Q: What does r2SCAN+U give for spinel cadmium ferrite?
A: The formation energy is -1.58 eV/atom.
As measured, CdFe2O4 (Fd-3m) has a formation enthalpy of -1065 kJ/mol (298 K).

Task: estimate the r²SCAN result for trigonal manganese(II) pyroarsenate (P-31m).
Answer: average volume per atom 14.5 Å^3/atom
Experiment gives Mn2As2O7 (C2/m) a volume of 12.57 Å³/atom (295 K, diffraction).